* PbCdSn2Se4 (P2/m), neutral Sn vacancy (site 2 of 2), 32-atom cell, from the pure elements: DFT (PBEsol) formation energy 1.0 eV
* Ba2Pt6GeAs (R-3m): PET-MAD-S 1.6 (machine-learned potential) elastic constant C44 22.48 GPa, Poisson's ratio (Hill average) 0.370, longitudinal speed of sound in a polycrystal 3.679 km/s, transverse speed of sound in a polycrystal 1.669 km/s, elastic Debye temperature 200.8 K
* tetragonal Mg4ZrZn5 (P4/mmm, no. 123): PET-OMat-S (machine-learned potential) formation energy -0.1 eV/atom
* orthorhombic Ca2Ti2S5O (Fmm2, no. 42): HSE06 hybrid DFT mean distance from S to its 2 nearest neighbours 2.418 Å
* tetragonal LaRh2SbAs (P4/nmm, no. 129): DFT (PBEsol) density of states within about 0.2 eV of the Fermi level 0.653 states/eV per atom
* orthorhombic ordered Rb0.5K0.5Au(010) (Amm2, no. 38), 7.0-Å-thick slab: DFT (PBEsol) calculated band gap 0.0 eV
* orthorhombic Ga2Al2N3P (Cmm2, no. 35), neutral Al-on-Ga antisite, 32-site supercell, all Δμ = 0 relative to the elemental phases: r2SCAN+D3(BJ) (remark: doubtful: it includes the strain energy of another functional's geometry) formation energy -1.4 eV
* tetragonal Sr2IrCoSi2 (P-4m2, no. 115), neutral Ar at an interstitial site, supercell of 24 atoms: r2SCAN meta-GGA largest shift of a host atom 0.211 Å
* tetragonal Ta5VMo4(110) (P4/mmm, no. 123), 9.0-Å-thick slab: r2SCAN+SOC (remark: doubtful: it includes the strain energy of another functional's geometry) surface energy 2.8 J/m2
* monoclinic ordered Hg0.4Zn0.6Se (Cm, no. 8), Fe incorporated on the Zn sublattice (site 1 of 3), sublattice concentration 1/9: PBEsol+SOC (remark: doubtful: the moment doesn't fit the electron count, so bands are partly filled on this k-mesh) net spin moment of the cell 4.207 μB, largest spin moment on one atom 3.312 μB, largest orbital moment on one atom, in size 0.114 μB
* orthorhombic InGa2Al5N8 (Pmm2, no. 25), neutral Al monovacancy (site 4 of 4), 32-site supercell, all Δμ = 0 relative to the elemental phases: PBEsol+D3(BJ) (remark: doubtful: it includes the strain energy of another functional's geometry) formation energy 7.7 eV
* trigonal SnB2O3F2 (P31m, no. 157), Al incorporated on the Sn sublattice, sublattice concentration 1/8: rVV10 (remark: doubtful) calculated widest gap near the Fermi level 2.329 eV [expt.: undoped SnB2O3F2 (P31m): band gap 5.1 eV (powder, UV-vis reflectance)]
* monoclinic V2Se3 (Cm, no. 8): r2SCAN meta-GGA bulk modulus 62 GPa
* Ba3Al2GeSi, (100) film, approximately 11 Å thick, indexed in the unit cell of the ordered structure: DFT (PBEsol) lattice constant a 5.016 Å, lattice constant b 19.87 Å, mean distance to the nearest neighbour 2.902 Å, height between the outermost atoms 9.233 Å
* Al5Ga3P2Sb6 (Pm): r2SCAN meta-GGA density 4.368 g/cm³, mean distance to the nearest neighbour 2.549 Å, lattice constant a 7.340 Å, lattice constant b 4.242 Å, lattice constant c 14.09 Å, β of the conventional cell 100.0 °
* Mo2SSe2Te, Sb incorporated on the Te sublattice in a sheet, 12.5% Sb doping: DFT-LDA (remark: doubtful) ionization potential 5.3 eV
* hexagonal disodium peroxide(11-20) (P63/mmc, no. 194), 9.2-Å-thick slab: HSE06 hybrid DFT mean distance to the nearest neighbour 1.898 Å, distance between the film's outermost nuclei 7.636 Å, shortest distance between two atoms 1.506 Å
* BaCrS3 (P63/mmc), (10-10) surface, 11.4 Å film: HSE06 hybrid DFT calculated band gap 0.0 eV
* trigonal CaMg2PBi (P3m1, no. 156), neutral Mg-on-Ca antisite, 45-site supercell, all Δμ = 0 relative to the elemental phases: MACE-MPA-0 (machine-learned potential) formation energy 1.8 eV
* tetragonal Mg2In9Sn (P4/mmm, no. 123), neutral In monovacancy (site 2 of 4), supercell of 24 atoms: DFT-LDA density of states within about 0.4 eV of the Fermi level 0.453 states/eV per atom
* tetragonal CaNi4Sn6(001) (I-42m, no. 121), 9.4-Å-thick slab: optB88-vdW work function 4.4 eV
* rhombohedral Ba6Ni5O15 (R32, no. 155): PBEsol+U largest spin moment on one atom 1.769 μB
* TaNb2Se6H3 (Cm): optB88-vdW hole mass (harmonic mean over directions) 1.230 m_e, energy of mixing from TaSe2H and NbSe2H in the R3m structure -0.757 meV/atom
* CuBiSeTe, neutral Se-on-Cu antisite in a sheet, supercell of 32 atoms: DFT-LDA (remark: doubtful: the moment doesn't fit the electron count, so bands are partly filled on this k-mesh) calculated widest gap near the Fermi level 0.204 eV, calculated gap between filled and empty levels 0.000 eV